DFT-PBE run on Cd3Fe2As3P7 (R3m) finished: volume = 21.1 A^3/atom
MACE-MPA-0 (machine-learned potential) run on HfTiC (#160), biaxial ε∥ = -1%, (0001) plane finished: volume = 14.5 A^3/atom
DFT-PBEsol run on w-BN (P63mc), +1% biaxial strain in the (10-10) plane finished: volume = 6.0 A^3/atom; vs expt.: unstrained BN (F-43m): volume = 5.91 Å³/atom (diffraction)
WC run on Sn (#221) finished: volume = 28.4 A^3/atom; vs expt.: Sn (I41/amd): volume = 27.05 Å³/atom (diffraction)
DFT-PBEsol run on GaB4P5 (Cm) finished: volume = 13.0 A^3/atom
DFT-PBEsol run on trigonal Ti2C (#166), biaxial ε∥ = -1.5%, (10-10) plane finished: volume = 12.6 A^3/atom
PET-OMat-S (machine-learned potential) run on SrMn2As2 (P-3m1) (remark: not the ground state) finished: volume = 21.2 A^3/atom
PBE+D3(BJ) run on Zr3STe5 (#156) finished: volume = 27.3 A^3/atom
MACE-MPA-0 (machine-learned potential) run on MgCd2Zn2O5 (#160) finished: volume = 14.1 A^3/atom
DFT-PBE run on AuCuSn2 (#12), under uniaxial strain of -3% in the [001] direction finished: volume = 21.3 A^3/atom
PET-OMat-S (machine-learned potential) run on La2FeAlO6 (#123) finished: volume = 11.3 A^3/atom
DFT (r2SCAN) run on PbTe (#194) finished: volume = 43.1 A^3/atom; vs expt.: PbTe (Fm-3m): volume = 33.90 Å³/atom (diffraction)